Calculated properties

## Ta4Ti2C3 (space group P3m1)
r2SCAN+SOC results
density of electronic states g(E) within roughly 0.2 eV on either side of the Fermi level: 0.677 states/eV per atom

## CaCu₄As₂ (space group R3̄m), +2.25% shear strain between [0001] and [1-100]
BEEF-vdW results
density of electronic states g(E) within roughly 0.2 eV on either side of the Fermi level: 0.175 states/eV per atom
total energy per atom referenced to zero strain: 0.447 meV per atom
shear stress component: 0.404 GPa

## ZrNi₄Ag (space group F4̄3m), +2.4% biaxial strain in the (001) plane
MVS results
density of electronic states g(E) within roughly 0.2 eV on either side of the Fermi level: 0.700 states/eV per atom

## CaPtGe (space group Imm2), at 4.5 GPa
PBEsol results
density of electronic states g(E) within roughly 0.2 eV on either side of the Fermi level: 0.356 states/eV per atom

## In₃BAsSb₃ (space group R3m)
HSE06 results
density of electronic states g(E) within roughly 0.2 eV on either side of the Fermi level: 0.043 states/eV per atom

## ZrSnS₂Te₂ (space group P3m1), +1.5% uniaxial strain along [11-20], other dimensions held
rVV10 results
density of electronic states g(E) within roughly 0.2 eV on either side of the Fermi level: 0.277 states/eV per atom
total energy per atom referenced to zero strain: 1.592 meV per atom
tension-positive uniaxial stress: 1.114 GPa

## 1T-titanium diselenide
LDA results
density of electronic states g(E) within roughly 0.2 eV on either side of the Fermi level: 0.349 states/eV per atom
mean Fermi velocity ⟨vF⟩: 4.426 10⁵ m/s

## ScPt2In (space group Cmcm)
PBEsol results
density of electronic states g(E) within roughly 0.2 eV on either side of the Fermi level: 0.479 states/eV per atom
polycrystalline shear modulus in the Voigt-Reuss-Hill approximation: 56.04 GPa
Young's modulus (Voigt–Reuss–Hill average): 150.4 GPa
Hill-averaged Poisson ratio: 0.342
longitudinal acoustic velocity (polycrystalline average): 4.177 km s⁻¹
transverse acoustic velocity vT in polycrystalline form: 2.050 km s⁻¹

## NiAl (nickel monoaluminide) (space group Pmmn)
r2SCAN results
density of electronic states g(E) within roughly 0.2 eV on either side of the Fermi level: 0.470 states/eV per atom
mean Fermi velocity ⟨vF⟩: 5.243 10⁵ m/s
direction-averaged ωp: 5.688 eV
bulk resistivity × MFP, directional mean: 9.151 10⁻¹⁶ Ω m²

## Hf₂ZrWN₄ (space group Pmm2)
r2SCAN results
density of electronic states g(E) within roughly 0.2 eV on either side of the Fermi level: 0.350 states/eV per atom

## IrCu5 (space group R32)
TM results
density of electronic states g(E) within roughly 0.2 eV on either side of the Fermi level: 0.479 states/eV per atom

## YCo₂P₂ (space group I4/mmm), -2.4% biaxial strain in the (100) plane, other dimensions held
vdW-DF-cx results
density of electronic states g(E) within roughly 0.2 eV on either side of the Fermi level: 0.493 states/eV per atom
spin polarization near EF: -9.03 %
maximum atom-resolved spin moment: 0.586 μ_B

## Ti₂Ir (space group I4/mcm)
PBEsol results
density of electronic states g(E) within roughly 0.2 eV on either side of the Fermi level: 1.381 states/eV per atom

## In₄NP₃ (space group R3m)
BLYP results
remark: doubtful: the average over energy may be far from the value at the Fermi level itself, and can even change the other way
density of electronic states g(E) within roughly 0.2 eV on either side of the Fermi level: 0.061 states/eV per atom

## Pb2SnGeP4 (space group I-4), on the lattice of Cd2SnGeP4
r2SCAN results
density of electronic states g(E) within roughly 0.2 eV on either side of the Fermi level: 0.280 states/eV per atom

## L21 ZrRu₂Sn, -0.5% biaxial strain in the (001) plane
rev-vdW-DF2 results
density of electronic states g(E) within roughly 0.2 eV on either side of the Fermi level: 0.116 states/eV per atom
total energy per atom referenced to zero strain: 0.955 meV per atom
mean in-plane normal stress in the tension-positive convention: -1.815 GPa

## CaLa₂Ir (space group R3m), at 6 GPa
AM05 results
density of electronic states g(E) within roughly 0.2 eV on either side of the Fermi level: 1.139 states/eV per atom
mean Fermi velocity ⟨vF⟩: 2.598 10⁵ m/s

## SrPdIn (space group P6̄m2)
BLYP results
density of electronic states g(E) within roughly 0.2 eV on either side of the Fermi level: 0.691 states/eV per atom
mean Fermi velocity ⟨vF⟩: 5.448 10⁵ m/s

## BaHfSb₂ (space group R3̄m)
PBEsol results
density of electronic states g(E) within roughly 0.2 eV on either side of the Fermi level: 0.236 states/eV per atom
mean Fermi velocity ⟨vF⟩: 6.143 10⁵ m/s

## ZrZnCu (space group P6̄m2), on the lattice of ZrAuCu
r2SCAN+rVV10 results
density of electronic states g(E) within roughly 0.2 eV on either side of the Fermi level: 0.631 states/eV per atom
mean Fermi velocity ⟨vF⟩: 4.376 10⁵ m/s
direction-averaged ωp: 4.718 eV
in-plane Drude plasma frequency: 3.251 eV
unscreened plasma frequency along c: 6.756 eV
bulk resistivity × MFP, directional mean: 10.97 10⁻¹⁶ Ω m²

## Nb₃Cr (space group P4/mmm)
WC results
density of electronic states g(E) within roughly 0.2 eV on either side of the Fermi level: 1.110 states/eV per atom
mean Fermi velocity ⟨vF⟩: 4.626 10⁵ m/s

## Mg₄Cu₃Ga (space group P4/mmm), on the lattice of Mg4Au3Ga
r2SCAN+SOC results
remark: doubtful
density of electronic states g(E) within roughly 0.2 eV on either side of the Fermi level: 0.319 states/eV per atom

## IrCuAl₂ (space group Fm3̄m)
optB88-vdW results
density of electronic states g(E) within roughly 0.2 eV on either side of the Fermi level: 0.362 states/eV per atom
mean Fermi velocity ⟨vF⟩: 8.291 10⁵ m/s

## Na₂Fe₂OSe₂ (space group I4/mmm)
PBEsol+SOC results
density of electronic states g(E) within roughly 0.2 eV on either side of the Fermi level: 0.555 states/eV per atom
maximum atom-resolved spin moment: 3.393 μ_B
largest orbital moment magnitude on any atom: 0.065 μ_B
measured: ordered moment 3 μB (powder, for Fe, 57Fe Mössbauer hyperfine field extrapolated to 0 K)